According to r²SCAN0, KF (Fm-3m) has a TO phonon at Γ of 197 cm⁻¹. In experiments on it, the zone-centre TO phonon is 190 cm⁻¹ (cubic). According to r²SCAN0, monoclinic Sn5Cu6 has an isotropic shear modulus of 55.6 GPa, an isotropic Young's modulus of 139 GPa, an isotropic Poisson's ratio of 0.254, an elastic constant C11 of 170 GPa, an elastic constant C12 of 60.0 GPa and an elastic constant C13 of 54.5 GPa. Experimentally, Sn5Cu6 (C2/c) has a shear modulus of 32.68 GPa (293 K, from Young's modulus and Poisson's ratio measured in compression), a Young's modulus of 85.56 GPa (293 K, static compression test) and a Poisson's ratio of 0.31 (ultrasonic pulse-echo). According to BEEF-vdW, beta-brass (ZnCu) (Pm-3m, no. 221) has a lattice constant a of 2.993 Å. Measurements on it find a = 2.95 Å (β' (β-brass), CsCl type, 298 K). According to revPBE+D3, Lu5Ge3 (P63/mcm, no. 193) has an energy of formation of -0.9 eV/atom. When it is measured, the formation enthalpy is -745 kJ/mol (give or take 0.023, at 298 K). According to r²SCAN+D3, chalcopyrite CdGeP2 (I-42d) has a lattice constant a of 5.732 Å and a lattice constant c of 10.769 Å. As measured, it has a = 5.741, c = 10.775 Å (chalcopyrite, 298 K). At the optB86b-vdW level, Al2Gd (Fd-3m, no. 227) shows a spin moment of Gd of 7.15 μB. According to r²SCAN+rVV10, Ruddlesden-Popper Zr2Ba3S7 (P42/mnm, no. 136) has a volume of 27 Å³/atom. In experiments on it, the volume is 26.32 Å³/atom (153 K, diffraction). At the HSE06+D3 level, W shows a bulk modulus of 357 GPa. As measured, it has a bulk modulus of 310.6 GPa (bcc, 298 K). According to HSEsol, KTP-type RbTiO5P has a volume of 14 Å³/atom. In experiments on RbTiO5P (Pna21), the volume is 13.91 Å³/atom (293 K, diffraction). According to revPBE+D3, MgBaF4 (Cmc21, no. 36) has an elastic constant C33 of 91.1 GPa, an elastic constant C44 of 18.1 GPa and an elastic constant C66 of 28.6 GPa. According to r²SCAN+D4, Cu3MgO6H6Cl2 (P-3m1, no. 164) has a lattice constant a of 6.205 Å and a lattice constant c of 5.721 Å. As measured, it has a = 6.273, c = 5.747 Å (293 K, diffraction). At the RPBE level, Ni shows a volume of 11 Å³/atom. As measured, it has a volume of 10.94 Å³/atom (293 K, diffraction). According to PBE+D3, EuKPSe4 (P21/m, no. 11) has an energy of formation of -1.0 eV/atom. At the vdW-DF3-opt2 level, InHg7S6Cl5 (P-1, no. 2) shows a volume of 25 Å³/atom. In the lab, it shows a volume of 25.02 Å³/atom (293 K, diffraction). According to an optimally tuned hybrid with spin-orbit coupling, tetragonal PtS (at the r²SCAN equilibrium geometry) has a computed band gap of 1.4 eV. As measured, it has a band gap of 0.64 eV (thermal gap). According to PBE+D3, CsCl-type CsI has an isotropic shear modulus of 7.55 GPa, an isotropic Young's modulus of 18.8 GPa, an isotropic Poisson's ratio of 0.243, an elastic constant C11 of 24.0 GPa, an elastic constant C12 of 6.3 GPa and an elastic constant C13 of 6.3 GPa. In experiments on CsI (Pm-3m), the shear modulus is 7.37 GPa (CsCl type, 286 K, Hill average of single-crystal elastic constants, ultrasonic pulse), the Young's modulus is 18 GPa (cubic, polycrystal, 293 K), the Poisson's ratio is 0.255 (298 K, adiabatic, Hill average of single-crystal elastic constants, ultrasonic), the C11 is 24.5 GPa (CsCl structure, single crystal, 298 K, adiabatic, ultrasonic) and the C12 is 6.61 GPa (CsCl type, single crystal, 298 K). At the B3LYP level, InKSe2 (C2/c, no. 15) shows a lattice constant a of 11.788 Å, a lattice constant b of 11.811 Å, a lattice constant c of 15.969 Å and a cell angle β of 99.72 degrees. At the PBEsol level, cubic SrGeO3 shows a volume of 11 Å³/atom. In the lab, SrGeO3 (C2/c) shows a volume of 15.91 Å³/atom (293 K, diffraction). At the PBE0 level, α-SnSe (r2SCAN+rVV10 optimized structure) shows a computed band gap of 1.6 eV. In experiments on it, the band gap is 0.9 eV (approximate). At the optB86b-vdW level, wurtzite ZnS shows a bulk modulus of 74 GPa. In the lab, ZnS (P63mc) shows a bulk modulus of 80 GPa (energy-dispersive x-ray diffraction in a diamond anvil cell). At the r²SCANh level, L12 Al3Sc shows an energy of formation of -0.5 eV/atom. Experimentally, Al3Sc (Pm-3m) has a formation enthalpy of -0.451 eV/atom (L12 ordered cubic, 300 K). According to r²SCAN0, Sr2CuO2Br2 (I4/mmm) has a computed band gap of 4.3 eV. According to revTPSS, cubic Laves phase Co2Sc has a spin moment of Sc of 0.21 μB and a spin moment of Co of 1.10 μB. According to r²SCAN, chalcostibite CuSbS2 has a volume of 21 Å³/atom. Measurements on it find a volume of 20.69 Å³/atom (diffraction).